revPBE gives a neutral Hf-site vacancy in HfZrGeSiO₈ (space group I4̄) (48-atom cell) a net spin magnetic moment per cell of 4 μ_B and a maximum atom-resolved spin moment of 0.494 μ_B.
PBE+D3(BJ) gives a neutral Nb-site vacancy (site 3 of 3) in TaNb₃S₈ (space group P2/m) (24-atom cell, from the pure elements) a formation enthalpy of 4.97 eV.
r2SCAN+SOC predicts that the WRu (112̄0) surface (space group R3̄m) (6.9 Å film) has a work function of 4.27 eV.
In the lab, ZnSb (Pbca) shows a = 6.205, b = 7.746, c = 8.103 Å (orthorhombic ZnSb, 300 K, powder XRD, on the paper's own axes) and a density of 6.384 g/cm³ (orthorhombic, specific gravity). GGA-PBE predicts that orthorhombic ZnSb has a unit-cell edge length a of 6.282 Å, a cell parameter along the b axis of 7.818 Å, a c-axis lattice parameter of 8.216 Å, a calculated density of 6.161 g/cm3, an average nearest-neighbor distance of 2.686 Å and a shortest interatomic distance of 2.686 Å.
DFT-LDA gives a two-dimensional (2D) nanosheet of MoSe₂ (space group P2₁/m) (1 layer) a cleavage energy of 0.24 J m-2.
GGA-PBE predicts that the Mg₂SnO₄ (100) surface (space group Pbam) (7.8 Å film) has an electron affinity of 4.81 eV.
r²SCAN gives YScNb2O8 (space group P2) a harmonic average of the effective mass of holes over crystal directions of 2.401 m_0.
SevenNet-0 (machine-learned potential) gives a two-dimensional (2D) nanosheet of CdSn₅O₆ (space group Pm) (1 layer) (remark: doubtful: it includes the strain energy of another functional's geometry) a heat of formation of -1.22 eV atom⁻¹.
Measurements on Si (Fd-3m) find a volume of 20.02 Å³/atom (298 K, diffraction). MACE-MPA-0 (machine-learned potential) gives diamond cubic Si (space group Fd-3m) an average volume per atom of 20.4 Å³ per atom.
In experiments on TiO2 (phase not stated), the electron affinity is 4.1 eV (from conduction band minimum versus vacuum). LAK predicts that the TiO₂ (101̄1) surface (space group P6₂22) (3.9 Å film) has an electron affinity of 4.71 eV.
As measured, SiC (phase not stated) has a shear modulus of 192 GPa (ceramic, armour-grade tile, density 3.154 g/cm3, ultrasonic) and a Young's modulus of 450 GPa (bulk form). MACE-MPA-0 (machine-learned potential) gives B1 SiC an arithmetic mean of the Voigt and Reuss shear moduli of 204.3 GPa, a Young's modulus (Voigt–Reuss–Hill average) of 457.9 GPa, an elastic constant C11 of 426.3 GPa, an elastic constant C12 of 88.68 GPa and an elastic constant C44 of 232.0 GPa.
r²SCAN predicts that the beta-NaFeO2-type LiGaS₂ (110) surface (10.1 Å film) has a valence band maximum below the vacuum level of 5.46 eV.
GGA-PBEsol gives a two-dimensional (2D) nanosheet of AsN an electron affinity of 3.32 eV.
GGA-PBEsol gives Ag₂AlGaSe₄ (space group I4̄) a calculated density of 5.393 g/cm3, an average nearest-neighbor distance of 2.458 Å, a unit-cell edge length a of 5.914 Å, a c-axis lattice parameter of 11.06 Å, an average nearest-neighbor distance around Ga (CN = 4) of 2.424 Å and an average nearest-neighbor distance around Al (CN = 4) of 2.406 Å.
PET-OMat-S (machine-learned potential) predicts that In₂SeS (space group Pmn2₁) (remark: without LO-TO splitting) has a highest optical phonon frequency at Γ of 293 cm⁻¹.
MACE-MPA-0 (machine-learned potential) predicts that the (11-20) surface of CdZnTe2 (space group R3m) (4.5 Å film) has a surface formation energy of 0.14 J m-2.
GGA-PBE gives the (010) surface of WP2 (space group Cmc21) (5.5 Å film) a surface formation energy of 1.36 J m-2.
r²SCAN gives the (010) surface of orthorhombic Ag2SO4 (space group Fddd) (11.3 Å film) a valence band maximum below the vacuum level of 6.39 eV.
r2SCAN+D3(BJ)-ATM+SOC gives Sn₂Si₄C₅Ge (space group Cm) an electronic DOS in a window of about ±0.4 eV centered on the Fermi energy of 0.054 states/eV per atom.
When In (I4/mmm) is measured, the mean surface energy is 0.63 J/m² (generally measured just below melting point). DFT-LDA gives the (001) surface of In (space group Cmce) (12.6 Å film) (remark: doubtful: it includes the strain energy of another functional's geometry) a surface formation energy of 0.55 J m-2.
GGA-PBE gives Si₂SnGe (space group P4̄m2) a unit-cell edge length a of 4.122 Å and a c-axis lattice parameter of 5.856 Å.
GGA-PBE predicts that PtNiSi2 (space group Pmn21) has a heat of formation of -0.57 eV atom⁻¹.
SCAN predicts that TaV₂NbO₁₀ (space group Amm2) (remark: doubtful) has a conduction-band effective mass of 1.25 m_0.
PBE0@PBE gives SnAlInGeO6 (space group R3) a calculated electronic band gap of 3.12 eV.
SevenNet-0 (machine-learned potential) gives N substituting for C (site 3 of 3) in Sn₅SiC₆ (space group P31m) (1 in 18) an energy of substitution of -1.44 eV.
As measured, Mg0.5Zn0.5O (alloy) has a band gap of 4.5 eV (film). PBE0@PBE gives the MgZnO₂ (112̄0) surface (space group R3̄m) (7.6 Å film) a calculated electronic band gap of 3.25 eV.
Measurements on bulk BiSb3Te6 (alloy, R-3m) find a band gap of 0.17 eV (FTIR absorption edge). PBE+D3(BJ) predicts that a sheet of BiSb3Te6 (space group Cm) (1 layer) has a calculated electronic band gap of 0.80 eV.
r²SCAN predicts that VCo₄Ni₃Si₄ (space group Pm) has an electronic DOS in a window of about ±0.4 eV centered on the Fermi energy of 0.777 states/eV per atom.
GFN1-xTB (tight binding) predicts that neutral Nb on the Mo site (site 2 of 3) in NbMo₃S₇Se (space group P3m1) (36-atom cell) (remark: doubtful: it relaxed to a cell whose proportions differ from the given one's by over 8%) has an electronic DOS in a window of about ±0.4 eV centered on the Fermi energy of 0.405 states/eV per atom.
HSE gives SnGeSSe (space group Pm) a calculated min. direct gap of 1.391 eV.
r²SCAN gives Al₄As₃Sb (space group Pmm2) (remark: doubtful) a harmonic average of the effective mass of holes over crystal directions of 0.364 m_0.
GGA-PBEsol predicts that the (100) surface of LaRh2B2C (space group I4/mmm) (7.7 Å film) has an electronic DOS in a window of about ±0.2 eV centered on the Fermi energy of 0.361 states/eV per atom.